{"compound": "LaLiSbAs", "space_group": "P4/nmm", "method": "r2SCAN", "mean atomic volume [A^3/atom]": 24}
{"compound": "NbPSe", "space_group": "Immm", "method": "HSE06", "mean atomic volume [A^3/atom]": 17, "experiment": "volume 17.15 Å³/atom (diffraction)"}
{"compound": "rubidium tribromide", "space_group": "Pnma", "method": "r2SCAN", "mean atomic volume [A^3/atom]": 36}
{"compound": "In4Mg3Ca", "space_group": "P4/mmm", "method": "PBEsol", "mean atomic volume [A^3/atom]": 23}
{"compound": "Li2CaGeO4", "space_group": "I-42m", "method": "r2SCAN", "mean atomic volume [A^3/atom]": 11, "experiment": "volume 10.89 Å³/atom (diffraction)"}
{"compound": "TlAg2RhF6", "space_group": "R-3", "method": "r2SCAN", "mean atomic volume [A^3/atom]": 16}
{"compound": "α-iron disilicide", "method": "r2SCAN", "mean atomic volume [A^3/atom]": 12, "experiment": "volume 12.88 Å³/atom (diffraction)"}
{"compound": "BeGeO3", "space_group": "C2/m", "method": "r2SCAN", "mean atomic volume [A^3/atom]": 8}
{"compound": "GeSiBr", "space_group": "P-3m1", "method": "vdW-DF-cx", "mean atomic volume [A^3/atom]": 26}
{"compound": "Sr2LaGa2N3", "space_group": "I4/mmm", "method": "r2SCAN", "mean atomic volume [A^3/atom]": 19}
{"compound": "Hf2Ni3Bi3", "space_group": "Imm2", "method": "r2SCAN", "mean atomic volume [A^3/atom]": 22}
{"compound": "CsTl(NO3)2", "space_group": "Pmm2", "method": "r2SCAN", "mean atomic volume [A^3/atom]": 17}
{"compound": "Rh3LaB2", "space_group": "P6/mmm", "method": "r2SCAN", "mean atomic volume [A^3/atom]": 14, "experiment": "volume 13.63 Å³/atom (diffraction)"}
{"compound": "GaRu3Y2", "space_group": "R-3m", "method": "r2SCAN", "mean atomic volume [A^3/atom]": 18}
{"compound": "InTl3Ca2", "space_group": "P-3m1", "method": "r2SCAN", "mean atomic volume [A^3/atom]": 28}
{"compound": "Ru2Y2Ge", "space_group": "Immm", "method": "r2SCAN", "mean atomic volume [A^3/atom]": 20}